DFT results

HISS predicts that monoclinic K3BrCl2F6 in C2/m, No. 12 has a theoretical Eg of 5.88 eV.
r²SCAN+SOC gives trigonal lithium zirconium selenide LiZrSe2 in P-3m1, No. 164 (+1.5% uniaxial strain along [0001], other dimensions held) a N(E) within ~0.2 eV of EF of 0.410 states/eV per atom, a mean carrier speed at the Fermi energy of 5.098 10⁵ m/s, an E(ε) − E(0) of 1.318 meV atom⁻¹ and a longitudinal stress in uniaxial tension (+) or compression (−) of 1.358 GPa.
PBEsol gives monoclinic AgSbS in C2/m, No. 12 (at 1.5 GPa) a frequency of the lowest Γ-point optical mode (negative values denote imaginary frequencies) of 32.23 cm-1.
LDA gives tetragonal Pt5SiP in P4/mmm, No. 123 an average volume per atom of 14.5 Å³/atom.
HSE06 predicts that triclinic bismuth oxide Bi4O7 in P-1, No. 2 (+3% biaxial strain in the (100) plane) has a theoretical direct band gap of 2.492 eV. As measured, unstrained Bi4O7 (P-1) has a band gap of 1.89 eV (optical gap quoted from earlier work).
PBEsol+DMFT gives DyNi2O6 in P-31m a maximum PM-phase persistent d-shell moment of 0.145 μB, a max. d-shell μ_inst of 1.250 μB and a mass enhancement factor of 1.126.
HSE06 gives rhombohedral Cd3SnS2Se2 in R3m, No. 160 an average volume per atom of 22.7 Å³/atom.
PBEsol gives tetragonal titanium niobium silicide Ti2NbSi2 in P4/mbm, No. 127 (+3% uniaxial strain along [110], other dimensions held) a N(E) within ~0.2 eV of EF of 0.478 states/eV per atom, an E(ε) − E(0) of 13.65 meV atom⁻¹ and a longitudinal stress in uniaxial tension (+) or compression (−) of 9.249 GPa.
r2SCAN gives orthorhombic lanthanum tantalate (-3.6% biaxial strain in the (010) plane) a distance from oxygen to the furthest atom in its first coordination sphere of 2.086 Å and an ε⊥ (normal to the (010) plane) of 4.179 %.
PET-OMAD-S (machine-learned potential) gives tetragonal Zn2SSe in P-4m2, No. 115 (+0.8% biaxial strain in the (001) plane) an E(ε) − E(0) of 0.684 meV atom⁻¹ and a mean in-plane stress σ∥ (positive = tensile) of 0.654 GPa.
r2SCAN gives orthorhombic zirconium vanadium gallium nitride Zr2VGaN in Cmc2_1, No. 36 a mass per unit volume of 6.881 g/cm^3, a nearest-neighbor distance averaged over all atoms of 2.268 Å, an a of 3.256 Å, a b lattice parameter of 10.73 Å, a length of lattice vector c of 8.760 Å and an average distance from Zr to its 2 nearest neighbors of 2.248 Å.
LDA predicts that monoclinic Ba3SiSe2S2O in Cm, No. 8 (remark: doubtful) has a harmonic mean of the directional hole effective masses of 0.627 m_0.
OFR2 gives cubic intermetallic CaHgNi4 in F-43m, No. 216 an average volume per atom of 13.9 Å³/atom.
r2SCAN gives Ga2AlPBi2 in Imm2 (remark: without LO-TO splitting) a highest-frequency Γ mode without LO–TO splitting of 353 cm-1.
MACE-MPA-0 (machine-learned potential) gives Sc4Ir2Au in R-3m a C44 of 46.89 GPa, a Poisson's ratio from the Hill-averaged bulk and shear moduli of 0.355, a longitudinal sound velocity vl (polycrystalline) of 4.122 km/s, a transverse wave speed cT in a polycrystalline solid of 1.952 km/s and a Debye temperature from elastic constants of 243.0 K.
PET-OMat-S (machine-learned potential) predicts that hexagonal magnesium titanium tin carbide MgTi4SnC2 in P-6m2, No. 187 has a C44 of 40.41 GPa, a Poisson's ratio from the Hill-averaged bulk and shear moduli of 0.254, a longitudinal sound velocity vl (polycrystalline) of 6.204 km/s, a transverse wave speed cT in a polycrystalline solid of 3.563 km/s and a Debye temperature from elastic constants of 474.5 K.